O2 Te1 (space group #19) by rev-vdW-DF2 -> volume 15.0 Å³ per atom [observed: volume = 15.23 Å³/atom (diffraction)]
Mg4 Se2 Sn1 Te3 (space group #160) by DFT (r2SCAN) -> volume 25.2 Å³ per atom
L12 Pt3Cu (space group #221) by HISS -> volume 14.2 Å³ per atom
NiCo2Al3 (space group P4/mmm) by PET-OMat-S (machine-learned potential) -> volume 11.8 Å³ per atom
Ti2Pt3 (space group C2/m) by EAM (force field) -> volume 15.8 Å³ per atom
Ir1 Pr1 Pt1 (space group #74) by DFT (PBEsol) -> volume 18.1 Å³ per atom
β-Ga2O3 (space group C2/m), -2% uniaxial strain along [010] by PET-MAD-S 1.6 (machine-learned potential) -> volume 10.4 Å³ per atom [observed: unstrained Ga2O3 (C2/m): volume = 10.44 Å³/atom (273 K, diffraction)]
Ag2 Ba1 Ca1 Zn2 (space group #164) by DFT (r2SCAN) -> volume 25.5 Å³ per atom
Ba2 In3 Mg1 (space group #8), under biaxial strain of +1.5% in the (001) plane by DFT (PBEsol) -> volume 32.3 Å³ per atom
I2Br (space group C2), +3% uniaxial strain along [010] by vdW-DF-C09 -> volume 36.6 Å³ per atom
Ga3 In1 P3 Sb1 (space group #156), under biaxial strain of -0.8% in the (11-20) plane by DFT-LDA -> volume 22.7 Å³ per atom
As2 Ga1 In1 (space group #166) by hybrid DFT (HSE06) -> volume 26.1 Å³ per atom
Ag1 Al1 As1 Au1 S4 (space group #1) by hybrid DFT (HSE06) (remark: doubtful: it relaxed to a cell whose proportions differ from the given one's by over 8%) -> volume 23.4 Å³ per atom
La1 Pt1 Si1 (space group #43) by DFT (PBEsol) -> volume 21.6 Å³ per atom
As1 P1 Ru4 Si2 Sr2 (space group #38) by PET-OMat-S (machine-learned potential) -> volume 18.7 Å³ per atom
Nb1 O6 Pb2 Y1 (space group #12) by DFT (r2SCAN) -> volume 14.4 Å³ per atom